DFT results

We ran WC on delta′-NbN (P63/mmc) and found that its density of states N(E) averaged over approximately E_F ± 0.2 eV is 0.199 states/eV per atom and its avg. Fermi velocity v_F is 4.743 10⁵ m/s.

When trigonal K3B2Nb3O12 (P31m, no. 157) ((0001) in-plane biaxial strain of +0.8%) is calculated with SevenNet-l3i5 (machine-learned potential), the average volume per atom is 14 Å³/atom. As measured, unstrained K3B2Nb3O12 (P31m) has a volume of 13.16 Å³/atom (diffraction).

We ran DFT (PBEsol) on monoclinic TaSbO5 (Pm, no. 6) (+3.6% strain along the [010] axis, no transverse cell relaxation) and found that its applied uniaxial stress (σ > 0 for tension) is 18.00 GPa.

We ran revPBE on tetragonal titanium niobium carbide TiNbC2 (P4/mmm, no. 123) (at 4.5 gigapascals) and found that its calculated bandgap is 0.0 eV.

When SrYPd4C4 (F222) is calculated with DFT (PBEsol), the ΔH_f is 0.4 eV/atom.

We ran r2SCAN+rVV10 on hexagonal graphite (carbon) ((0001) in-plane biaxial strain of -1%) and found that its strain perpendicular to the (0001) plane is -0.234 %.

When MnHg2F6 (P42/mnm) is calculated with PBE+U, the magnetic moment per atom is 0.6 Bohr magnetons per atom.

When orthorhombic Ga2B2N3As (Pmm2, no. 25) is calculated with rVV10, the lowest Γ-point phonon frequency excluding acoustic modes (imaginary reported as negative) is -90.99 1/cm.

We ran DFT-LDA on rhombohedral In2TeSe (R3m, no. 160) and found that its ΔH_f is -0.4 eV/atom.

When hexagonal W3HfSe6Te2 (P-6m2, no. 187) is calculated with rev-vdW-DF2, the ΔH_f is -0.5 eV/atom.

We ran PET-OMat-S (machine-learned potential) on wurtzite aluminium arsenide (P63mc, no. 186) (strained +4.5% in shear between [0001] and [11-20]) and found that its E_strain is 5.201 meV atom⁻¹ and its τ is 1.572 GPa.

We ran WC on Pb2BiNbO6 (P4/mmm) and found that its density of states N(E) averaged over approximately E_F ± 0.2 eV is 0.181 states/eV per atom.

When zinc-blende indium mononitride ((001) in-plane biaxial strain of -4.5%) is calculated with HSEsol, the calculated lowest direct bandgap is 0.300 eV. In the lab, unstrained InN (zincblende, F-43m) shows a band gap of 0.61 eV (direct).

When B2 titanium nickelide is calculated with DFT (PBE) (remark: doubtful), the avg. Fermi velocity v_F is 3.329 10⁵ m/s.

When RbCaBr2I (Pmma) (+2.4% uniaxial strain along [001]) is calculated with HSE06@PBE, the calculated bandgap is 4.3 eV.

We ran r2SCAN meta-GGA on cubic titanium antimonide Ti3Sb (Pm-3n, no. 223) (remark: doubtful: it includes the strain energy of another functional's geometry) and found that its ΔH_f is -0.4 eV/atom.